Simulation summary

formula	space group	case	method	remark	result	experimental value
MoSTe	-	isolated sheet, uniaxially strained by -1% along a shortest lattice vector	PBEsol+D3(BJ)	doubtful	ionization potential 6.0 eV	-
ordered Sn₀.₅Ge₀.₅HfO₄	Cmm2	-	PBE0	-	calculated band gap 4.7 eV	-
Zn₆WO₈	Fm3̄m	P = 6 GPa	PET-OMAD-S (machine-learned potential)	-	volume 10 Å³/atom	-
MoAl	Cmmm	-	DFT-PBE	-	density of states within about 0.2 eV of the Fermi level 0.584 states/eV per atom; mean Fermi velocity 6.074 10⁵ m/s; shear modulus (Hill average) 78.09 GPa; Young's modulus (Hill average) 204.2 GPa; Poisson's ratio (Hill average) 0.308; longitudinal speed of sound in a polycrystal 6.500 km/s	-
ordered Cd₂Sn₀.₅Si₀.₅O₄	P2/m	-	DFT-PBE	-	electron effective mass 0.15 m_e	-
YGa₆	Pm3̄m	-	DFT-PBEsol	doubtful: the cell is unstable against strain in DFT	elastic constant C11 101.1 GPa; elastic constant C12 13.21 GPa; elastic constant C44 -22.05 GPa	-
rock-salt ScN	Fm-3m	at 5 GPa	DFT (LDA)	-	volume 11 Å³/atom	ScN (Fm-3m) at ambient pressure: volume 10.94 Å³/atom (diffraction)
NaLiClBr	R3m	-2.25% uniaxial strain along [0001]	LDA (VWN)	-	electron effective mass 0.37 m_e	-